Zr5GaBi3 [#193] by r²SCAN -> G 63.9 GPa, Young's modulus 160 GPa, Poisson ratio (ν) 0.25, density 9.55 g/cc, bulk modulus B 109 GPa, Ranganathan–Ostoja-Starzewski anisotropy index 0.08
CaLaZnIn [#216] by r²SCAN -> G 28.3 GPa, Young's modulus 70.3 GPa, Poisson ratio (ν) 0.24, density 5.34 g/cc, bulk modulus B 45.2 GPa, Ranganathan–Ostoja-Starzewski anisotropy index 0.40
KLiS [#194] by r²SCAN -> G 21.8 GPa, Young's modulus 52.6 GPa, Poisson ratio (ν) 0.20, density 1.90 g/cc, bulk modulus B 28.8 GPa, Ranganathan–Ostoja-Starzewski anisotropy index 0.23
BaAlSn [#194] by r²SCAN -> G 29.9 GPa, Young's modulus 71.9 GPa, Poisson ratio (ν) 0.20, density 4.81 g/cc, bulk modulus B 38.3 GPa, Ranganathan–Ostoja-Starzewski anisotropy index 0.35
AgCuF6 [#148] by r²SCAN -> G 29.5 GPa, Young's modulus 67.6 GPa, Poisson ratio (ν) 0.15, density 4.75 g/cc, bulk modulus B 27.3 GPa, Ranganathan–Ostoja-Starzewski anisotropy index 4.2
BaThTe4 [#12] by r2SCAN+rVV10 -> G 22.6 GPa, Young's modulus 57.3 GPa, Poisson ratio (ν) 0.27, density 6.89 g/cc, bulk modulus B 40.1 GPa, Ranganathan–Ostoja-Starzewski anisotropy index 0.87
ZrCu2 [P6/mmm] by r²SCAN -> G 53.8 GPa, Young's modulus 142 GPa, Poisson ratio (ν) 0.32, density 7.99 g/cc, bulk modulus B 128 GPa, Ranganathan–Ostoja-Starzewski anisotropy index 0.16
Ca2CrTaO6 [P21/m] by r2SCAN+U -> G 105 GPa, Young's modulus 264 GPa, Poisson ratio (ν) 0.26, density 5.89 g/cc, bulk modulus B 181 GPa, Ranganathan–Ostoja-Starzewski anisotropy index 0.10
CaMg14FeO16 [#47] by r2SCAN+U -> G 122 GPa, Young's modulus 291 GPa, Poisson ratio (ν) 0.20, density 3.70 g/cc, bulk modulus B 161 GPa, Ranganathan–Ostoja-Starzewski anisotropy index 0.10
Ga2Te2Se [#9] by r2SCAN+rVV10 -> G 22.0 GPa, Young's modulus 54.3 GPa, Poisson ratio (ν) 0.23, density 5.48 g/cc, bulk modulus B 33.2 GPa, Ranganathan–Ostoja-Starzewski anisotropy index 0.55; vs experiment: Ga2Te2Se (defect zincblende, aperiodic 2D vacancy structures, F-43m): bulk modulus 38 GPa (powder, 300 K, high-pressure X-ray diffraction in diamond anvil cell)
Sc2ZrRu3 [#164] by r²SCAN -> G 74.0 GPa, Young's modulus 194 GPa, Poisson ratio (ν) 0.31, density 8.09 g/cc, bulk modulus B 168 GPa, Ranganathan–Ostoja-Starzewski anisotropy index 0.46
BaIrGe2 [#63] by r²SCAN -> G 22.4 GPa, Young's modulus 61.2 GPa, Poisson ratio (ν) 0.37, density 8.60 g/cc, bulk modulus B 74.0 GPa, Ranganathan–Ostoja-Starzewski anisotropy index 7.2
Li2RhAl [#216] by r²SCAN -> G 40.1 GPa, Young's modulus 104 GPa, Poisson ratio (ν) 0.30, density 4.51 g/cc, bulk modulus B 86.8 GPa, Ranganathan–Ostoja-Starzewski anisotropy index 1.1
CaSc2TiO6 [#146] by r²SCAN -> G 76.4 GPa, Young's modulus 200 GPa, Poisson ratio (ν) 0.31, density 3.84 g/cc, bulk modulus B 170 GPa, Ranganathan–Ostoja-Starzewski anisotropy index 0.31
RbNiBr3 [P63/mmc] by r2SCAN+U+rVV10 -> G 6.1 GPa, Young's modulus 16.6 GPa, Poisson ratio (ν) 0.37, density 4.49 g/cc, bulk modulus B 21.2 GPa, Ranganathan–Ostoja-Starzewski anisotropy index 18
K2LiBP2O8 [#14] by r²SCAN -> G 32.7 GPa, Young's modulus 82.0 GPa, Poisson ratio (ν) 0.25, density 2.63 g/cc, bulk modulus B 52.2 GPa, Ranganathan–Ostoja-Starzewski anisotropy index 1.0; vs experiment: K2LiBP2O8 (monoclinic): density 2.632 g/cm³ (from X-ray cell)
niobium diboride (NbB2) [#141] by r²SCAN -> G 212 GPa, Young's modulus 514 GPa, Poisson ratio (ν) 0.21, density 6.88 g/cc, bulk modulus B 300 GPa, Ranganathan–Ostoja-Starzewski anisotropy index 0.08; vs experiment: NbB2 (P6/mmm): Young's modulus 637 GPa (298 K); NbB2 (ε, hexagonal, P6/mmm): density 7 g/cm³ (theoretical density from lattice)
PbCuAsO4 [#2] by r²SCAN -> G 17.9 GPa, Young's modulus 45.3 GPa, Poisson ratio (ν) 0.26, density 6.34 g/cc, bulk modulus B 24.0 GPa, Ranganathan–Ostoja-Starzewski anisotropy index 3.7
LaRh3Sn2 [#183] by r²SCAN -> G 63.0 GPa, Young's modulus 162 GPa, Poisson ratio (ν) 0.29, density 9.33 g/cc, bulk modulus B 128 GPa, Ranganathan–Ostoja-Starzewski anisotropy index 0.02
EuNi2P2 [I4/mmm] by r²SCAN -> G 78.6 GPa, Young's modulus 192 GPa, Poisson ratio (ν) 0.22, density 7.52 g/cc, bulk modulus B 114 GPa, Ranganathan–Ostoja-Starzewski anisotropy index 0.43; vs experiment: density 7.49 g/cm³ (ThCr2Si2 type, X-ray density, X-ray diffraction), bulk modulus 103 GPa (single crystal, single-crystal XRD in diamond anvil cell)
ScZr5Al2 [#55] by r²SCAN -> G 52.7 GPa, Young's modulus 133 GPa, Poisson ratio (ν) 0.27, density 5.50 g/cc, bulk modulus B 94.8 GPa, Ranganathan–Ostoja-Starzewski anisotropy index 0.55
HfIrSn [#189] by r²SCAN -> G 71.5 GPa, Young's modulus 189 GPa, Poisson ratio (ν) 0.32, density 14.3 g/cc, bulk modulus B 178 GPa, Ranganathan–Ostoja-Starzewski anisotropy index 0.16
MgAlF5 [#71] by r²SCAN -> G 51.5 GPa, Young's modulus 134 GPa, Poisson ratio (ν) 0.30, density 3.07 g/cc, bulk modulus B 107 GPa, Ranganathan–Ostoja-Starzewski anisotropy index 3.3
La2Co3RuSi4 [#115] by r²SCAN -> G 77.1 GPa, Young's modulus 189 GPa, Poisson ratio (ν) 0.23, density 6.67 g/cc, bulk modulus B 112 GPa, Ranganathan–Ostoja-Starzewski anisotropy index 0.53
Y6RhZn [#139] by r²SCAN -> G 27.5 GPa, Young's modulus 70.4 GPa, Poisson ratio (ν) 0.28, density 5.29 g/cc, bulk modulus B 53.8 GPa, Ranganathan–Ostoja-Starzewski anisotropy index 0.31
As2Te [#164] by r2SCAN+rVV10 -> G 27.5 GPa, Young's modulus 67.4 GPa, Poisson ratio (ν) 0.23, density 6.16 g/cc, bulk modulus B 31.7 GPa, Ranganathan–Ostoja-Starzewski anisotropy index 3.7
CaCo2GeSi [#107] by r²SCAN -> G 80.9 GPa, Young's modulus 196 GPa, Poisson ratio (ν) 0.21, density 5.61 g/cc, bulk modulus B 110 GPa, Ranganathan–Ostoja-Starzewski anisotropy index 0.22
NaTmS2 [#166] by r²SCAN -> G 35.8 GPa, Young's modulus 87.5 GPa, Poisson ratio (ν) 0.22, density 4.86 g/cc, bulk modulus B 50.8 GPa, Ranganathan–Ostoja-Starzewski anisotropy index 0.40
Zr2TiPd4Sb4 [#121] by r²SCAN -> G 44.6 GPa, Young's modulus 118 GPa, Poisson ratio (ν) 0.33, density 7.73 g/cc, bulk modulus B 113 GPa, Ranganathan–Ostoja-Starzewski anisotropy index 0.19
MnGa [I41/amd] by r²SCAN -> G 60.3 GPa, Young's modulus 153 GPa, Poisson ratio (ν) 0.27, density 7.35 g/cc, bulk modulus B 110 GPa, Ranganathan–Ostoja-Starzewski anisotropy index 3.0
CoSbSe [#198] by r²SCAN -> G 84.7 GPa, Young's modulus 202 GPa, Poisson ratio (ν) 0.19, density 7.96 g/cc, bulk modulus B 110 GPa, Ranganathan–Ostoja-Starzewski anisotropy index 0.12; vs experiment: CoSbSe (marcasite type, Pnnm): density 7.68 g/cm³ (298 K, X-ray density)
La4GeAs2 [#122] by r2SCAN+rVV10 -> G 30.3 GPa, Young's modulus 78.4 GPa, Poisson ratio (ν) 0.29, density 6.57 g/cc, bulk modulus B 63.3 GPa, Ranganathan–Ostoja-Starzewski anisotropy index 0.12